formula & symmetry & case & theory & remark & result & expt. \\
\hline
Sn₃CuO₄ & #25 & two-dimensional structure, 1 layer thick & r²SCAN+rVV10 & - & cleavage energy 0.4 J/m² & - \\
Sc3NSe3 & P-62m & - & PBEsol & - & near-Fermi-level density of states (DOS, window half-width ≈ 0.4 eV) 0.106 states/eV per atom & - \\
Al₂CuAg & #160 & (112̄0) slab, 4.3 Å thick film & PBEsol & - & near-Fermi-level density of states (DOS, window half-width ≈ 0.2 eV) 0.391 states/eV per atom & - \\
Zn₃Cd₂SeTe₄ & #8 & neutral Zn antisite on the Te site (site 4 of 4), 30-atom simulation cell, with respect to the elemental phases & PET-OMat-S (machine-learned potential) & - & defect formation energy 3.2 eV & - \\
CuPt₂Co & #47 & - & PBEsol & - & near-Fermi-level density of states (DOS, window half-width ≈ 0.4 eV) 0.947 states/eV per atom; spin polarization P close to the Fermi level -48.01 %; largest local magnetic moment (spin contribution) 2.002 μB & - \\
defect chalcopyrite Ga₂HgSe₄ & - & Bi atom occupying a Se lattice site, 5% Bi doping & HSE06+D3(BJ)-ATM & - & computed largest gap near EF 0.782 eV; computed E_LUMO − E_HOMO 0.782 eV; net μ_spin per cell 1 μB; largest local magnetic moment (spin contribution) 0.200 μB & undoped Ga2HgSe4 (I-4): band gap 1.8 eV (powder, 295 K, diffuse reflectance) \\
CuBa₂HgO₄ & #123 & - & r2SCAN & - & near-Fermi-level density of states (DOS, window half-width ≈ 0.4 eV) 0.131 states/eV per atom & - \\
chalcopyrite MgSiN2 & I-42d & (110) surface, 14.7 Å film & HSE06@PBE & - & electron affinity 2.2 eV & - \\
LuAuSn & F-43m & (110) surface, 9.3 Å film & PBE & - & computed energy gap 0.0 eV & - \\
Pd & - & (001) slab, 11.6 Å thick film & PBE+SOC & - & near-Fermi-level density of states (DOS, window half-width ≈ 0.2 eV) 2.039 states/eV per atom & - \\
Sn2GeSe6 & C2/m & neutral Sn vacancy, 27-atom cell, from the pure elements & PET-MAD-S 1.6+D3(BJ) (machine-learned potential) & - & defect formation energy 2.2 eV & - \\
C11b NbSi₂ & #139 & (001) slab, 12.2 Å thick film & LDA & - & γ_surf 2.0 J/m² & - \\
IrO₂ & #136 & neutral O interstitial, O-rich case, periodic cell with 24 atoms & MACE-MPA-0 (machine-learned potential) & - & defect formation energy 2.7 eV & - \\
Ni₃Pt₂Co₃ & #99 & Zn atom occupying a Co lattice site (next to 4 Co, 4 Ni and 4 Pt), 8.33% Zn doping & r2SCAN & - & lattice parameter along the a axis 3.632 Å; lattice parameter c 7.316 Å; average nearest-neighbor distance at the 12-coordinate dopant site 2.607 Å; volumetric strain based on volume per atom 0.556 % & - \\
ZnMgCl₄ & #12 & - & LDA & doubtful & mh* (harmonic average over directions) 1.066 m_0 & - \\
Ti₃HfO₈ & #3 & neutral vacant Ti site (site 2 of 3), 24-atom simulation cell, with respect to the elemental phases & PET-OMat-S (machine-learned potential) & - & defect formation energy 14.9 eV & - \\
AlN & - & neutral N interstitial, cell size N_atoms = 48 & r2SCAN & - & maximum host-atom displacement 0.607 Å & - \\
MoW₃Si₈ & #10 & In atom occupying a Si lattice site (site 1 of 4), 6.25% In doping & r2SCAN & doubtful & near-Fermi-level density of states (DOS, window half-width ≈ 0.4 eV) 0.171 states/eV per atom & - \\
WTeS & C2/m & - & PBE+D3(BJ) & doubtful & conduction-band effective mass 0.48 m_0 & - \\
SiGeO₄ & #4 & (100) slab, 4.4 Å thick film & PBEsol & - & ionization potential 8.4 eV & - \\
SnCdSb₂ & #156 & (112̄0) slab, 4.6 Å thick film & PBEsol & - & mean NN distance 2.739 Å; slab thickness between the outermost nuclei 3.324 Å; shortest interatomic contact 2.729 Å & - \\
WS₂ & - & neutral W antisite on the S site in a sheet, cell size N_atoms = 36 & LDA & - & net μ_spin per cell 2 μB; largest local magnetic moment (spin contribution) 1.134 μB & - \\
ZnAl₇Th₄ & #10 & dopants far apart & r2SCAN & - & shortest Zn–Zn distance 5.662 Å & - \\
AlInO₃ & #9 & (010) slab, 6.1 Å thick film & HSE06@PBE & - & computed direct band gap 3.624 eV & - \\